hexagonal potassium phosphide (K₃P) [P6₃/mmc, hexagonal]
functional: PET-OMat-S (machine-learned potential)
volume per atom: 36.3 Å³ per atom

tetragonal Ba₂Ag₂SeTeF₂ [P4mm, tetragonal], (100) biaxial strain, ε = +3%
functional: PET-MAD-S 1.6 (machine-learned potential)
lowest zone-center optical phonon frequency (negative if imaginary): 42.83 cm-1

triclinic SrLaZnNbO₆ [P1, triclinic]
functional: DFT (r2SCAN)
remark: doubtful
bulk modulus: 155 GPa

rhombohedral In₄GaP₃As₂ [R3m, rhombohedral], ε_[112̄0] = +1.5%, uniaxial
functional: DFT-PBEsol
remark: without LO-TO splitting
highest Γ-point phonon frequency: 324 cm-1

monoclinic Sn₅PbAs₆ [Cm, monoclinic]
functional: rVV10
formation energy per atom: -0.01 eV per atom

wurtzite-kesterite copper zinc silicon sulfide
functional: DFT (r2SCAN)
remark: without LO-TO splitting
highest Γ-point phonon frequency: 511 cm-1

cubic Ca₆Si₂O [Fm3̄m, cubic]
functional: SevenNet-l3i5 (machine-learned potential)
lowest zone-center optical phonon frequency (negative if imaginary): -98.47 cm-1

orthorhombic VPd₂ [Immm, orthorhombic]
functional: DFT-PBEsol
volume per atom: 13.8 Å³ per atom
measured: volume = 14.18 Å³/atom (diffraction)

cubic Ba₂CdIn [Fm3̄m, cubic]
functional: hybrid DFT (HSE06)
average DOS within approximately ±0.2 eV of the Fermi level: 0.772 states/eV per atom
average vF: 4.764 10⁵ m/s

GeSi5N8 [F-43m], +1.6% uniaxial strain along [111], other dimensions held
functional: DFT (r2SCAN)
mean nearest-neighbor separation: 1.840 Å
minimum first-shell coordination distance d_min of Ge: 1.851 Å
d_max from Ge to its first coordination shell: 1.870 Å

anatase-type zirconia
functional: DD-RSH-CAM
calculated bandgap energy: 6.92 eV
measured: ZrO2 (phase not stated): band gap = 5.8 eV (gate oxide)

orthorhombic SrAgAsO₄ [Cmcm, orthorhombic]
functional: DFT (r2SCAN)
mean electronic dielectric constant ε∞: 3.405
long-wavelength index of refraction (isotropic average): 1.845